- trigonal Hg<sub>3</sub>STe<sub>2</sub> (P3m1, No. 156): GGA-PBEsol a 4.465 Å, unit-cell edge length c 10.96 Å, density ρ 7.798 g/cm3, average nearest-neighbor distance ⟨d<sub>NN</sub>⟩ 2.683 Å, minimum atomic pair distance r<sub>min</sub> 2.533 Å
- PdSn4 (Ccce): r²SCAN a 6.467 Å, b-axis lattice constant 11.61 Å, unit-cell edge length c 6.447 Å, density ρ 7.978 g/cm3, average nearest-neighbor distance ⟨d<sub>NN</sub>⟩ 2.805 Å, minimum atomic pair distance r<sub>min</sub> 2.805 Å [lab value: a = 6.441 Å (298 K, Bond X-ray diffractometry, on the paper's own axes)]
- trigonal Au<sub>3</sub>RbSe<sub>2</sub> (P-3m1, No. 164), antimony at the selenium position, 1/12 substitution: GGA-PBE a 6.128 Å, unit-cell edge length c 5.901 Å, mean distance between the dopant and its 3 nearest neighbours 2.631 Å, ΔV<sub>atom</sub>/V<sub>atom</sub> -0.385 %
- trigonal ordered In<sub>0.25</sub>Ga<sub>0.75</sub>Se<sub>0.5</sub>S<sub>0.5</sub> (P3m1, No. 156), tin at the gallium position (next to 1 Ga and 3 S), 1/12 substitution: PBE+D3(BJ) a 3.791 Å, unit-cell edge length c 15.89 Å, mean distance between the dopant and its 4 nearest neighbours 2.618 Å, ΔV<sub>atom</sub>/V<sub>atom</sub> 1.817 %
- monoclinic ordered HfMo<sub>0.5</sub>W<sub>0.5</sub>O<sub>5</sub> (Cm, No. 8), zirconium at the hafnium position (site 2 of 2), 1/4 substitution: r²SCAN a 7.818 Å, b-axis lattice constant 7.540 Å, unit-cell edge length c 7.117 Å, mean distance between the dopant and its 6 nearest neighbours 2.133 Å, ΔV<sub>atom</sub>/V<sub>atom</sub> 0.153 %
- tetragonal BiLaSr (I4/mmm, No. 139): GGA-PBE a 4.894 Å, unit-cell edge length c 18.52 Å, density ρ 6.522 g/cm3, average nearest-neighbor distance ⟨d<sub>NN</sub>⟩ 3.479 Å, minimum atomic pair distance r<sub>min</sub> 3.461 Å
- tetragonal Ru<sub>2</sub>CeSi<sub>2</sub> (I4/mmm, No. 139): GGA-PBEsol a 4.157 Å, unit-cell edge length c 9.609 Å, density ρ 7.970 g/cm3, average nearest-neighbor distance ⟨d<sub>NN</sub>⟩ 2.534 Å, minimum atomic pair distance r<sub>min</sub> 2.373 Å [lab value: a = 4.192, c = 9.78 Å (ThCr2Si2 type)]
- trigonal AlScIn<sub>2</sub>O<sub>4</sub> (P-3m1, No. 164): GGA-PBE a 3.062 Å, unit-cell edge length c 13.26 Å
- hexagonal MnSb (P6<sub>3</sub>/mmc, No. 194): GGA-PBEsol a 3.988 Å, unit-cell edge length c 5.465 Å, density ρ 7.795 g/cm3, average nearest-neighbor distance ⟨d<sub>NN</sub>⟩ 2.678 Å, minimum atomic pair distance r<sub>min</sub> 2.678 Å [lab value: a = 4.13, c = 5.786 Å (B8_1), density 6.9 g/cm³]
- tetragonal Ca<sub>3</sub>BN<sub>3</sub> (P4/mmm, No. 123), carbon at the nitrogen position (5-fold site), 1/12 substitution: GGA-PBE a 3.559 Å, unit-cell edge length c 8.215 Å, average distance from the dopant site to its nearest neighbor 1.429 Å, ΔV<sub>atom</sub>/V<sub>atom</sub> -0.083 %
- monoclinic ZnAlInO<sub>4</sub> (Cm, No. 8): GGA-PBE a 5.705 Å, b-axis lattice constant 3.295 Å, unit-cell edge length c 8.859 Å, density ρ 5.537 g/cm3, average nearest-neighbor distance ⟨d<sub>NN</sub>⟩ 1.969 Å, average bond length from In to its 6 closest atoms 2.202 Å
- In3GaSbAs3 (Pmm2), Te substituting for As (site 2 of 3), under +1% of biaxial strain in the (001) plane ({001} on the underlying tetragonal axes), 16.7% Te: GGA-PBEsol a 4.340 Å, b-axis lattice constant 4.367 Å, unit-cell edge length c 12.39 Å, mean distance between the dopant and its 4 nearest neighbours 2.812 Å, ΔV<sub>atom</sub>/V<sub>atom</sub> 2.976 %